Simulation summary

Ba2Gd2O5 (P4mm), (101) surface by r2SCAN (remark: may be polar) => surface energy per unit area 0.8 J m⁻²
CsCoMn2O6 (P-31m) by r²SCAN+U => ρ 4.43 g/cm³, energy relative to the most stable decomposition products -71 meV per atom
Co2AlRh3S8 (R-3m), (10-17) surface by r²SCAN+rVV10 => surface energy per unit area 1.4 J m⁻²
Y$_{3}$O$_{4}$I (No. 123) by r2SCAN => net spin moment 0.0 μ_B/atom
HfZrB4 (P6/mmm) by r2SCAN => bulk modulus B$_{0}$ 250 GPa
Y$_{5}$N$_{3}$F$_{4}$ (No. 139) by r²SCAN+D4 => calculated electronic band gap 0.0 eV
Ni$_{6}$ThCs$_{2}$P$_{6}$ (No. 139) by r²SCAN, from the Fermi surface => mean plasma energy ħω_p 4.03 eV
HfZrS6 (Pm) by HSE06+D3 => volume 20 A^3/atom
In2Se (P-3m1) by optB86b-vdW => volume 28 A^3/atom
K3WN3 (C2/m) by HSE06 => calculated electronic band gap 2.1 eV
BaHf(BO3)2 (R-3) by r2SCAN => ρ 5.53 g/cm³, energy relative to the most stable decomposition products -38 meV per atom, cohesion energy 6.99 eV atom⁻¹
Ga$_{4}$ZnRu$_{2}$Ge (No. 84), temperature: 600, bands: hse06, carriers: holes, doping: 19 by strained cells' stresses (r²SCAN) => P-wave modulus M as provided to AMSET 214 GPa
CrInTe$_{2}$ (No. 164) by r2SCAN => bulk modulus B$_{0}$ 40 GPa
Al$_{4}$HfC$_{4}$ (No. 166) by r2SCAN => bulk modulus B$_{0}$ 188 GPa
ZrSc$_{2}$N$_{2}$ (No. 164) by r2SCAN => electrical resistivity at 300 K 22 μΩ·cm
TiAl$_{2}$O$_{5}$ (No. 62) by r2SCAN => ρ 3.70 g/cm³, energy relative to the most stable decomposition products 41 meV per atom, cohesion energy 6.53 eV atom⁻¹; vs observed: TiAl2O5 (Cmcm): density 3.68 g/cm³ (theoretical full density)
SnCdAgLiSe$_{4}$ (No. 82) by HSE06 => calculated minimum vertical gap between the valence and conduction bands 1.67 eV
Co4Be3Si (Im-3m) by r2SCAN => rigidity modulus 160 GPa, E 391 GPa
ZnCuLuAs$_{2}$(01$\bar{1}$1) surface (No. 156) by r2SCAN => surface energy per unit area 0.6 J m⁻²
GaAlSi2As2 (P3m1), (11-20) surface by r²SCAN+rVV10 => ionization potential 5.0 eV
HgGa2SiAs4 (I-42m, #121) by r²SCAN+rVV10 => ρ 6.00 g/cm³, cohesion energy 3.22 eV atom⁻¹
CuGd$_{2}$O$_{4}$ (No. 139) by r²SCAN+U => volume 13 A^3/atom; vs observed: volume 12.85 Å³/atom (diffraction)
Te$_{8}$S (No. 5), temperature: 300, bands: hse06, doping: 19 by Boltzmann transport at a constant relaxation time (r²SCAN's bands fitted to HSE06's, with spin-orbit coupling) => Seebeck coefficient at 300 K and an electron concentration of 10¹⁹ cm⁻³ in the constant relaxation time approximation -155 uV/K, electron conductivity effective mass at 300 K and a carrier concentration of 10¹⁹ cm⁻³ 0.19 m₀, Fermi surface complexity factor at an electron concentration of 10¹⁹ cm⁻³ and 300 K 1.9, (S²σ)_max for electron doping (CRTA, τ = 10 fs, T = 300 K) 6.1 μW/(cm K²), n-type PF_max (best axis, 300 K, τ = 10 fs) 6.4 μW/(cm K²), best-to-worst-axis S²σ ratio at 300 K, at the electron concentration that maximises the best-axis S²σ 1.0
Mo$_{2}$SiSe$_{2}$S$_{4}$ (No. 164) by optB86b-vdW => ρ 4.96 g/cm³, energy relative to the most stable decomposition products 26 meV per atom